ordered AlP0.5As0.5 (#160) by MS2 => formation energy per atom -0.68 eV/atom
Ag2Te (I4/mmm) by PBEsol => V/N 23.9 Å^3/atom; vs expt.: Ag2Te (P21/c): volume 22.58 Å³/atom (295 K, diffraction)
Cd3S2Se (#164), +1% (10-10) biaxial strain by PBEsol => V/N 20.8 Å^3/atom
ordered Ta0.75Nb0.25C (#12), +0.8% uniaxial strain parallel to [010] by r²SCAN => maximum first-shell bond length around tantalum 2.240 angstrom, average strain perpendicular to the loading direction -0.186 %
SnGeSi2O8 (#5), +1.2% (001) biaxial strain by PBEsol => directional harmonic mean hole mass ⟨1/mh*⟩⁻¹ 3.402 m_e, E_strained − E_unstrained 0.070 meV atom⁻¹, average in-plane normal stress (+ tensile, − compressive) 0.385 GPa
GeWO5 (#107), at a pressure of 2 GPa by PBE => ΔV/V0 -1.525 %
ordered Si0.5Ge0.5 (#8) by Tersoff (force field) => V/N 21.3 Å^3/atom
thallium iridium fluoride (Tl3IrF6) (#225) by PBE => calculated direct band gap 1.221 eV
magnesium mercury zinc sulfide (MgHgZn3S5) (#160) by LDA => formation energy per atom -0.86 eV/atom
ordered Ge0.5Si4.5C (#6), +1% uniaxial strain parallel to [100] by PBEsol => maximum first-shell bond length around carbon 2.049 angstrom, average strain perpendicular to the loading direction -0.337 %
lanthanum yttrium iron oxide (LaYFe2O6) (#123) by PBEsol => net spin moment 0.57 μB per atom
BPS4 (#23) by PBEsol+D3 => lowest ω_opt(Γ) (< 0 if imaginary) 96.14 1/cm